HSE06+D3 predicts that gahnite (ZnAl2O4) (remark: without LO-TO splitting) has a maximum zone-center phonon frequency (no LO-TO splitting) of 805 cm-1. As measured, it has a highest zone-centre phonon of 758 cm⁻¹ (single crystal, Raman). revTPSS predicts that alpha-CsCl (remark: without LO-TO splitting) has a maximum zone-center phonon frequency (no LO-TO splitting) of 87 cm-1. Experimentally, CsCl (Pm-3m) has a highest zone-centre phonon of 101 cm⁻¹ (film, far-infrared transmission). LAK gives 1T-ZrSe2 (P-3m1) (remark: without LO-TO splitting) a maximum zone-center phonon frequency (no LO-TO splitting) of 245 cm-1. r2SCAN+rVV10 predicts that tetragonal HoPO4 (I4_1/amd) (remark: without LO-TO splitting) has a maximum zone-center phonon frequency (no LO-TO splitting) of 1068 cm-1. In the lab, it shows a highest zone-centre phonon of 1057 cm⁻¹ (Raman). PET-MAD, harmonic, on a structure that the potential relaxed and DFT didn't gives cubic SrF2 (Fm-3m) (remark: without LO-TO splitting) a maximum zone-center phonon frequency (no LO-TO splitting) of 285 cm-1. Experimentally, it has a highest zone-centre phonon of 383 cm⁻¹ (fluorite, 300 K). PET-OMAD, harmonic, on a structure that the potential relaxed and DFT didn't predicts that ZnCo2O4 (Fd-3m) (remark: without LO-TO splitting) has a maximum zone-center phonon frequency (no LO-TO splitting) of 704 cm-1. Experiment gives ZnCo2O4 (Fd-3m) a highest zone-centre phonon of 717.8 cm⁻¹ (film, resonance Raman). HSEsol predicts that α-MoO3 (Pnma) (remark: without LO-TO splitting) has a maximum zone-center phonon frequency (no LO-TO splitting) of 1111 cm-1. Experiment gives it a highest zone-centre phonon of 994 cm⁻¹ (orthorhombic alpha, powder, micro-Raman). vdW-DF2 predicts that 2H-SnS2 (P-3m1) (remark: without LO-TO splitting) has a maximum zone-center phonon frequency (no LO-TO splitting) of 294 cm-1. Measurements on it find a highest zone-centre phonon of 339 cm⁻¹ (single crystal, room-temperature far-infrared reflectivity). PBE+D3 predicts that wolframite-type MgWO4 (P2/c) (remark: without LO-TO splitting) has a maximum zone-center phonon frequency (no LO-TO splitting) of 897 cm-1. Measurements on MgWO4 (P2/c) find a highest zone-centre phonon of 916.8 cm⁻¹ (wolframite, highest Raman-active mode (Ag); infrared modes not listed, Raman spectroscopy). rev-vdW-DF2 predicts that zinc-blende CuBr (remark: without LO-TO splitting) has a maximum zone-center phonon frequency (no LO-TO splitting) of 130 cm-1. In experiments on it, the highest zone-centre phonon is 135 cm⁻¹ (77 K, inelastic neutron scattering). LAK gives NiO (Fm-3m) (remark: without LO-TO splitting) a maximum zone-center phonon frequency (no LO-TO splitting) of 366 cm-1. Experiment gives it a highest zone-centre phonon of 399 cm⁻¹ (at room temperature, by infrared reflectivity, on a single crystal). r2SCAN+rVV10 predicts that double perovskite Ba2MgWO6 (Fm-3m) (remark: without LO-TO splitting) has a maximum zone-center phonon frequency (no LO-TO splitting) of 819 cm-1. In experiments on it, the highest zone-centre phonon is 807 cm⁻¹ (300 K, Raman spectroscopy). HSE06+D3 predicts that rhombohedral RbClO3 (R3m) (remark: without LO-TO splitting) has a maximum zone-center phonon frequency (no LO-TO splitting) of 1000 cm-1. HSE06+D3 gives rock-salt SrO (Fm-3m) (remark: without LO-TO splitting) a maximum zone-center phonon frequency (no LO-TO splitting) of 230 cm-1. Experiment gives SrO (Fm-3m) a highest zone-centre phonon of 224 cm⁻¹. optB88-vdW predicts that AgGaTe2 (I-42d) (remark: without LO-TO splitting) has a maximum zone-center phonon frequency (no LO-TO splitting) of 191 cm-1. SCAN gives zinc-blende CuCl (remark: without LO-TO splitting) a maximum zone-center phonon frequency (no LO-TO splitting) of 151 cm-1. Measurements on it find a highest zone-centre phonon of 166 cm⁻¹ (4.2 K, inelastic neutron scattering). vdW-DF2 gives tetragonal RuO2 (P4_2/mnm) (remark: without LO-TO splitting) a maximum zone-center phonon frequency (no LO-TO splitting) of 640 cm-1. In experiments on it, the highest zone-centre phonon is 716 cm⁻¹ (rutile, single crystal, B2g, highest of Raman-active modes only, Raman scattering). PBE+D3 gives fluorite CdF2 (Fm-3m) (remark: without LO-TO splitting) a maximum zone-center phonon frequency (no LO-TO splitting) of 296 cm-1. In experiments on it, the highest zone-centre phonon is 315 cm⁻¹ (300 K, Raman scattering). optB88-vdW predicts that orthorhombic TbMnO3 (Pnma) (remark: without LO-TO splitting) has a maximum zone-center phonon frequency (no LO-TO splitting) of 624 cm-1. Experiment gives it a highest zone-centre phonon of 612.2 cm⁻¹ (powder, polarized micro-Raman at room temperature). LAK gives beta-MnS (F-43m) (remark: without LO-TO splitting) a maximum zone-center phonon frequency (no LO-TO splitting) of 278 cm-1. As measured, MnS (rock salt, Fm-3m) has a highest zone-centre phonon of 185 cm⁻¹ (infrared reflectance). HSEsol gives SiP2O7 (Pa-3) (remark: without LO-TO splitting) a maximum zone-center phonon frequency (no LO-TO splitting) of 1392 cm-1. In experiments on it, the highest zone-centre phonon is 1234 cm⁻¹ (cubic, polycrystal, Ag mode, Raman spectroscopy). HSEsol predicts that diamond (C) (remark: without LO-TO splitting) has a maximum zone-center phonon frequency (no LO-TO splitting) of 1382 cm-1. Experiment gives C (Fd-3m) a highest zone-centre phonon of 1332 cm⁻¹ (diamond, single crystal, Raman). PET-MAD, harmonic, on a structure that the potential relaxed and DFT didn't gives CoSb3 (Im-3) (remark: without LO-TO splitting) a maximum zone-center phonon frequency (no LO-TO splitting) of 263 cm-1. Experimentally, CoSb3 (Im-3) has a highest zone-centre phonon of 275 cm⁻¹ (skutterudite, infrared-active Fu mode, far-infrared reflection). PBEsol predicts that CsCl-type TlI (Pm-3m) (remark: without LO-TO splitting) has a maximum zone-center phonon frequency (no LO-TO splitting) of 32 cm-1. In the lab, it shows a zone-centre TO phonon of 53 cm⁻¹ (CsCl type, infrared absorption). PBE+D3 predicts that hausmannite (Mn3O4) (remark: D3 may have made this false; without LO-TO splitting) has a maximum zone-center phonon frequency (no LO-TO splitting) of 594 cm-1. Experimentally, Mn3O4 (I41/amd) has a highest zone-centre phonon of 660 cm⁻¹ (tetragonal spinel, single crystal, 300 K, Raman scattering). revPBE gives tetragonal BaMoO4 (remark: without LO-TO splitting) a maximum zone-center phonon frequency (no LO-TO splitting) of 867 cm-1. Experiment gives it a highest zone-centre phonon of 892 cm⁻¹ (spontaneous Raman). BEEF-vdW predicts that tetragonal Cu2ZnSnSe4 (I-42m) (remark: without LO-TO splitting) has a maximum zone-center phonon frequency (no LO-TO splitting) of 210 cm-1. When Cu2ZnSnSe4 (I-4) is measured, the highest zone-centre phonon is 236 cm⁻¹ (powder, Raman). r2SCAN, harmonic predicts that beta-Bi2Mo2O9 (remark: without LO-TO splitting) has a maximum zone-center phonon frequency (no LO-TO splitting) of 922 cm-1. rVV10 gives monoclinic NiWO4 (P2/c) (remark: without LO-TO splitting) a maximum zone-center phonon frequency (no LO-TO splitting) of 814 cm-1. Experiment gives it a highest zone-centre phonon of 887 cm⁻¹ (powder, Raman scattering). LDA predicts that trigonal Cs2HfF6 (P-3m1) (remark: without LO-TO splitting) has a maximum zone-center phonon frequency (no LO-TO splitting) of 591 cm-1. SCAN gives 1T-TiSe2 (remark: without LO-TO splitting) a maximum zone-center phonon frequency (no LO-TO splitting) of 299 cm-1. B3LYP gives tetragonal ErPO4 (I4_1/amd) (remark: without LO-TO splitting) a maximum zone-center phonon frequency (no LO-TO splitting) of 1052 cm-1. Experimentally, it has a highest zone-centre phonon of 1060 cm⁻¹ (single crystal, 295 K, polarised Raman scattering).